Within LDA, a sheet of HfZrS4 (space group C2/m) (2 layers) is found to have a CBM depth below vacuum of 5.6 eV. the rhombohedral Al2PAs (11-20) surface (space group R3m, rhombohedral) (17.9-Å-thick slab) was studied in GGA-PBE, where its CBM depth below vacuum equals 4.4 eV. A neutral Si monovacancy in chalcopyrite magnesium silicon nitride (32 atoms per supercell, pure elements as reference) was studied in GGA-PBEsol, where its formation energy equals 11.8 eV. Within r²SCAN, orthorhombic NiFe (space group Fmmm, orthorhombic) is found to have a DOS within ~0.4 eV of EF of 0.722 states/eV per atom, a near-EF spin polarization of -62.99 % and a maximum atom-resolved spin moment of 2.929 μ_B. In the lab, NiFe (alloy, Fm-3m) shows an ordered moment of 2.6 μB (for Fe, neutron diffuse scattering). A W dopant on a Hf site in rhombohedral HfZr3C3N (space group R3m, rhombohedral) (on 1 of 4 sublattice sites) was studied in GGA-PBE, where its DOS within ~0.4 eV of EF equals 0.229 states/eV per atom. Within GGA-PBE, the rhombohedral SnSiGe2 (11-20) surface (space group R3m, rhombohedral) (d_slab = 8.2 Å, hydrogen termination) is found to have a CBM depth below vacuum of 3.5 eV. Within GGA-PBE, Hf2Zr6C3N5 (space group C2) is found to have a crystal density of 8.476 g/cm3, an average nearest-neighbor distance of 2.289 Å, a lattice constant a of 6.540 Å, a b-axis lattice constant of 9.264 Å, a lattice constant c of 6.534 Å and a conventional-cell β of 90.03 deg. Within LAK, the (100) surface of InGaS2 (space group Pmn21) (7.6 Å film) is found to have a calculated band gap of 1.7 eV. A (001)-oriented slab of Rh2Al9 (about 9 Å thick, with platinum in place of the outermost aluminum) was studied in revPBE, where its DOS within ~0.2 eV of EF equals 0.455 states/eV per atom. Within r²SCAN, rhombohedral AlGaO3 (space group R3c, rhombohedral) (remark: doubtful: it includes the strain energy of another functional's geometry) is found to have an enthalpy of formation of -2.7 eV per atom. the C49 hafnium disilicide (100) surface (9.1-Å-thick slab) was studied in rev-vdW-DF2, where its calculated band gap equals 0.0 eV. In the lab, bulk HfSi2 (Cmcm) shows a band gap of 0 eV (metallic, no gap). the orthorhombic Al5PAs3Sb (010) surface (space group Imm2, orthorhombic) (6.1-Å-thick slab) was studied in PET-MAD-S 1.6+D3(BJ) (machine-learned potential), where its γ_surf equals 1.0 J/m^2. Within r²SCAN, a neutral native O interstitial in orthorhombic MgSiP2O8 (space group Amm2, orthorhombic) (supercell size: 24 atoms) is found to have a largest host-atom relaxation distance of 0.225 Å. Within GGA-PBEsol, a neutral Zr monovacancy in hexagonal zirconium nitride (space group P6_3/mmc, hexagonal) (36-atom supercell at +1.5% (0001) epitaxial strain) is found to have a mean radial shift ⟨Δr⟩ of the defect's first neighbours (negative if inward) of 0.120 Å and a largest host-atom relaxation distance of 0.124 Å. Within r²SCAN, the (110) surface of LiI (space group Fm-3m) (4.3 Å film) is found to have an ionisation energy of 6.4 eV. Measurements on LiI (Fm-3m) find an ionisation energy of 7.3 eV (photoemission threshold). A neutral Ge-on-Si antisite in GeSiO4 (space group Pc) (24-atom cell, from the pure elements) was studied in LDA, where its formation energy equals 3.6 eV. Within GGA-PBE, triclinic Al5InP3As3 (space group P1, triclinic) is found to have a hole effective mass mh* harmonically averaged over directions of 0.261 m0 and an energy of mixing ΔE_mix (reference states: Al2PAs and In2PAs, both in space group Cm) of 7.448 meV atom⁻¹. Within GGA-PBE, the (11-20) surface of LaYO3 (space group P3m1) (3.8 Å film) is found to have an ionisation energy of 4.4 eV. Within PBE+D3(BJ), the trigonal carbon dioxide (0001) surface (space group P3_121, trigonal) (6.1-Å-thick slab) is found to have an ionisation energy of 9.2 eV. Within GGA-PBEsol, the orthorhombic Be3ZnO4 (110) surface (space group Amm2, orthorhombic) (6.4-Å-thick slab) is found to have an ionisation energy of 6.1 eV. Within GGA-PBEsol, the (10-10) surface of MoAl5 (space group P6322) (4.3 Å film) (remark: doubtful: it includes the strain energy of another functional's geometry) is found to have a γ_surf of 2.0 J/m^2. Within GGA-PBE, a (001) film of NbC (about 11 Å thick, with Ti for the outermost Nb) is found to have a DOS within ~0.2 eV of EF of 0.419 states/eV per atom. Within rigid-ion Morse (force field), the orthorhombic-II zirconia (001) surface (12.9-Å-thick slab) is found to have a γ_surf of 1.6 J/m^2. Measurements on ZrO2 (monoclinic, P21/c) find a mean surface energy of 1.9 J/m² (surface enthalpy, derived from calorimetric data). orthorhombic Ga4AlP5 (space group Imm2, orthorhombic) was studied in SevenNet-0 (machine-learned potential), where its enthalpy of formation equals -0.5 eV per atom. Within PBE+rVV10L, a sheet of WMoS3Se (space group Pm) (2 layers) (remark: doubtful) is found to have a CBM depth below vacuum of 4.6 eV. Within r²SCAN, a Bi dopant on a Ta site in rhombohedral TiTaCN (space group R3m, rhombohedral) (on 1 of 7 sublattice sites) is found to have a lattice constant a of 3.127 Å, a lattice constant c of 15.29 Å, a mean dopant-site bond length (CN = 6) of 2.355 Å and a change in average atomic volume of 3.733 %. Within r²SCAN, a neutral S monovacancy in trigonal SnPtSSe3 (space group P3m1, trigonal) (24 atoms per supercell, pure elements as reference) (remark: doubtful: it includes the strain energy of another functional's geometry) is found to have a formation energy of 1.6 eV. A (101) film of PtS (about 9 Å thick, with Se for the outermost S) was studied in HSE06@PBE, where its CBM depth below vacuum equals 4.8 eV. Within GGA-PBEsol, rhombohedral InGaS3 (space group R32, rhombohedral) is found to have an atomic volume of 20 A^3/atom. Within GFN1-xTB (tight binding), R8 Si (space group R-3) is found to have an atomic volume of 20 A^3/atom. As measured, Si (Fd-3m) has a volume of 20.02 Å³/atom (298 K, diffraction). Within RPBE, a neutral Ge-on-Si antisite defect (site 2 of 10) in monoclinic Ge2Si5 (space group Cm, monoclinic) (42-atom cell, Ge-rich growth conditions) (remark: doubtful: it includes the strain energy of another functional's geometry) is found to have a formation energy of 0.1 eV. the hexagonal diplatinum silicide (10-10) surface (space group P-62m, hexagonal) (16.9-Å-thick slab) was studied in r²SCAN, where its γ_surf equals 1.6 J/m^2.